First-principles data

HgNO2 (space group P2_1/c) (at 6 GPa) was studied in rVV10, where its volume per atom equals 13.4 Å3/atom. Within DFT (LDA), CuHg2AlSeS3 (space group Cm) (remark: doubtful: the gap is so narrow that the bands may be crossed or inverted) is found to have a calculated energy gap of 0.12 eV. Rh7Ga (space group Fm-3m) (+2.4% uniaxial strain along [001], other dimensions held) was studied in GFN1-xTB (tight binding), where its min. optical phonon freq. at Γ (imag. as negative) equals 100.4 cm^-1. alpha-ZnP2 (space group P4_32_12) (-0.75% uniaxial strain along [001]) was studied in HISS, where its calculated minimum direct band gap equals 2.536 eV. Experiment gives unstrained ZnP2 (P41212) a smallest direct gap of 2.46 eV (optical spectra). Within MACE-MPA-0 (machine-learned potential), CsPbInCl6 (space group P312) (-2.4% uniaxial strain along [11-20]) is found to have an energy relative to the unstrained structure of 0.788 meV atom⁻¹ and an applied uniaxial stress (σ > 0 for tension) of -0.251 GPa. Within DFT (PBEsol), Ca2PbSb2 (space group Immm) (remark: without LO-TO splitting) is found to have a highest phonon wavenumber at q = 0 (without LO–TO splitting) of 190 cm^-1. Cu3Au-type MnPd3 was studied in RPA@PBEsol (remark: doubtful: it includes the strain energy of another functional's geometry), where its E_form equals -0.32 eV/atom. CsScCdI6 (space group P312) was studied in hybrid DFT (HSE06), where its volume per atom equals 49.2 Å3/atom.